Sc2H2FBr3 (P3m1)
functional: evGW@r²SCAN
calculated minimum vertical band gap: 5.940 eV

C10CdMn2O10 (P-1)
functional: TASK
calculated Eg: 3.8 eV

yttrium nickel aluminum silicide Y2Ni4AlSi3 (P-4m2)
functional: PET-OMat-S (machine-learned potential)
E_form: -0.8 eV/atom

EuPd2Si2 (P4/nmm)
functional: DFT-r2SCAN
incompressibility: 116 GPa

Ga2IBr (C2/m)
functional: rev-vdW-DF2
electron effective mass: 0.11 m0

Pb4H8N2S2 (C2/c)
functional: r²SCAN+rVV10+SOC
E_form: 0.1 eV/atom

K2CaCl4 (I4/mmm)
functional: TPSS
atomic volume: 33 Å³/atom

C9H7N5 (P-1), at 4.5 GPa
functional: HSE06+D3
longest H bond length in the first coordination shell: 1.086 angstrom
change in cell volume: -17.75 %

Ti8Ru3Pd intermetallic (P4/mmm)
functional: DFT-r2SCAN
lowest optical phonon frequency at Γ (imaginary shown as negative): 56.44 cm-1

La2Li3AlPb4 (P-4m2)
functional: DFT-PBEsol
atomic volume: 24 Å³/atom

barium copper antimonide Ba3Cu4Sb4 (C2/m), at 2 GPa
functional: DFT-PBEsol
density of states within about 0.4 eV of the Fermi energy: 0.256 states/eV per atom

Mg2HfTiN4 (P1)
functional: r²SCAN-L
remark: doubtful: the cells may differ in a second way, such as a distortion that only some of them made, so their differences needn't come from the stated change
calculated Eg: 1.1 eV

Sr2UCu2S5 (C2/m)
functional: DFT-PBEsol
shortest U–neighbor distance in the first coordination shell: 2.645 angstrom
longest U bond length in the first coordination shell: 2.708 angstrom

GeGaPSe (P3m1)
functional: rev-vdW-DF2
atomic volume: 23 Å³/atom

Zr3PtS6Se2 (R-3m), +0.8% uniaxial strain along [0001]
functional: DFT-HSE06
calculated Eg: 1.1 eV

CdCrF6 (R-3)
functional: DFT-HSE06
calculated Eg: 3.2 eV

Ag2BeGeSe4 (Aem2)
functional: MACE-MPA-0 (machine-learned potential)
incompressibility: 46 GPa

GdPd2Si2 (I4/mmm), -4.5% uniaxial strain along [001]
functional: HSE03
atomic volume: 17 Å³/atom

SrZnO2 (R-3m)
functional: rigid-ion Morse (force field)
remark: doubtful: it relaxed to a cell whose proportions differ from the given one's by over 8%
atomic volume: 20 Å³/atom
lab value: SrZnO2 (Pnma): volume 13.90 Å³/atom (diffraction)

Mo2Ag2NiAl3 intermetallic (P4mm)
functional: DFT-r2SCAN
elastic stiffness coefficient c13: 100.6 GPa
elastic stiffness coefficient c33: 217.5 GPa
elastic stiffness coefficient c44: 68.84 GPa
largest local spin magnetic moment μ_spin: 0.973 Bohr magnetons
VRH Poisson's ratio: 0.311
polycrystalline longitudinal sound velocity: 5.639 km/s

Gd2Ni2In intermetallic (P4/mbm)
functional: PET-OMat-S (machine-learned potential)
GH: 32.03 GPa
isotropic Young's modulus in the Voigt–Reuss–Hill (VRH) scheme: 84.40 GPa
elastic stiffness coefficient c11: 115.9 GPa
elastic stiffness coefficient c12: 57.25 GPa
elastic stiffness coefficient c13: 61.01 GPa
elastic stiffness coefficient c33: 104.3 GPa

C10H8BrN3O2 (P21/m)
functional: evGW@r²SCAN
calculated minimum vertical band gap: 5.695 eV

potassium aluminum bismuth hydride KAlBiH (P3m1)
functional: DFT-r2SCAN
incompressibility: 25 GPa

Y6Ag4AlGa intermetallic (C2/m), +0.8% biaxial strain in the (010) plane
functional: DFT (LDA)
density of states within about 0.4 eV of the Fermi energy: 0.893 states/eV per atom